First-principles data

At the HSE06+D3 level, ordered HfPtS1.5Se2.5 [P3m1] (+2% axial strain in the [1-100] direction) shows a theoretical smallest direct gap of 1.579 eV, an energy relative to the unstrained cell of 3.732 meV/atom and a uniaxial stress, positive in tension of 2.699 GPa. According to B3LYP, AgScS2 [P3m1] has a theoretical smallest direct gap of 3.315 eV, a shear modulus (Hill average) of 25.19 GPa, a Young's modulus (Hill average) of 66.79 GPa, an elastic constant C11 of 106.1 GPa, an elastic constant C12 of 38.62 GPa and an elastic constant C13 of 43.37 GPa. According to PBEsol, YScSe2O6F2 [Pm] ((010) in-plane biaxial strain of -0.8%) has a theoretical smallest direct gap of 3.633 eV. At the revM06 level, In2Te2ClBr [Cm] shows a theoretical smallest direct gap of 3.989 eV. At the mBEEF level, ordered CdS0.25Se0.5Te0.25 [P-4m2] (+1% axial strain in the [001] direction) shows a theoretical smallest direct gap of 1.059 eV. According to HSE06+D3(BJ), C18H8N4O2 [C2/m] (under 2 GPa pressure) has a theoretical smallest direct gap of 2.670 eV. As measured, Ta2O5 (Amm2) has a band gap of 4.0 eV (powder, diffuse reflectance). At the LC-ωPBE level, tantala [Pnma] shows a theoretical smallest direct gap of 9.723 eV and a median energy of the optical transitions of 15.47 eV. At the vdW-DF3-opt1 level, titanium orthosilicate [Cmmm] shows a theoretical smallest direct gap of 1.155 eV. At the DD-RSH-CAM level, CO2 [Pa-3] shows a theoretical smallest direct gap of 12.69 eV. At the r2SCAN0 level, palmierite-type Ba3Nb2O8 [R-3m] shows a theoretical smallest direct gap of 7.341 eV. In the lab, GeBi2Te4 (R-3m) shows a band gap of 0.18 eV. At the rev-vdW-DF2 level, GeBi2Te4 [R-3m] shows a theoretical smallest direct gap of 0.492 eV. At the HSE06+D3(BJ) level, C4H5BrN2O [P-1] shows a theoretical smallest direct gap of 5.234 eV and a hole mass (harmonic mean over directions) of 3.083 m_e. Measurements on unstrained Xe (Fm-3m) find a band gap of 9.29 eV. At the LDA level, xenon [P63/mmc] ((0001) in-plane biaxial strain of -1.2%) shows a theoretical smallest direct gap of 5.814 eV. Experiment gives ZnSe (cubic, F-43m) a band gap of 2.67 eV (300 K). At the DSH level, zinc selenide [R3m] shows a theoretical smallest direct gap of 2.893 eV. At the HSE06 level, CdBH5 [C2/c] (-1.5% biaxial strain in the (001) plane) shows a theoretical smallest direct gap of 3.621 eV and a hole mass (harmonic mean over directions) of 0.977 m_e. At the B1WC level, PbMg2Se2Te [P3m1] shows a theoretical smallest direct gap of 2.019 eV. According to HSE06, SbGaF6 [R-3] has a theoretical smallest direct gap of 5.488 eV. In experiments on unstrained Zn3V2O8 (Cmce), the band gap is 2.96 eV (powder, UV-vis absorption edge with integrating sphere). At the PBEsol level, zinc orthovanadate [R-3m] ((0001) in-plane biaxial strain of -1%) shows a theoretical smallest direct gap of 2.716 eV. According to SCAN, BAl4As4Sb [I-4m2] has a theoretical smallest direct gap of 0.621 eV. At the r2SCAN+D4 level, In3Ga3NP4As [P1] shows a theoretical smallest direct gap of 0.713 eV. According to HSE06+D3, ordered Sc2Se1.5Te1.5 [R-3m] ((0001) in-plane biaxial strain of +1.5%) has a theoretical smallest direct gap of 2.057 eV, an energy relative to the unstrained cell of 3.709 meV/atom and a mean in-plane stress, positive in tension of 1.478 GPa. According to PBEsol, Hf3ZrO8 [Amm2] (+3% biaxial strain in the (001) plane, other dimensions held) has a theoretical smallest direct gap of 3.950 eV. According to PBE0, C2H5F6N2Bi [P21/c] has a theoretical smallest direct gap of 5.285 eV. At the LDA level, RbYS2 [R-3m] (+1.2% shear strain between [11-20] and [0001]) shows a theoretical smallest direct gap of 2.977 eV. According to HLE17, Ag2SnSe3 [Cmc21] has a theoretical smallest direct gap of 0.460 eV. According to GW (G0W0 from r2SCAN), ordered In0.5Al0.5As [P3m1] ((11-20) in-plane biaxial strain of -3%) has a theoretical smallest direct gap of 1.691 eV. According to rev-vdW-DF2, Nb3TeI7 [P3m1] (+1.6% [11-20] uniaxial strain, lateral dimensions fixed) has a theoretical smallest direct gap of 0.433 eV. According to GW (G0W0 from r2SCAN), zinc aluminate spinel [Fd-3m] ((111) in-plane biaxial strain of +3.6%) has a theoretical smallest direct gap of 5.999 eV. At the GW (G0W0 from r2SCAN) level, PZO [R-3] shows a theoretical smallest direct gap of 4.848 eV. At the PBE0-1/3 level, Li3AsO4 [P-43n] (+3% biaxial strain in the (001) plane, other dimensions held) shows a theoretical smallest direct gap of 7.408 eV and a median energy of the optical transitions of 13.79 eV. At the RS-DDH level, Ca4Zr3O10 [I4/mmm] shows a theoretical smallest direct gap of 5.891 eV and a median energy of the optical transitions of 10.47 eV. At the rVV10 level, TiCl2 [Fmm2] (-0.5% biaxial strain in the (010) plane) shows a theoretical smallest direct gap of 0.947 eV.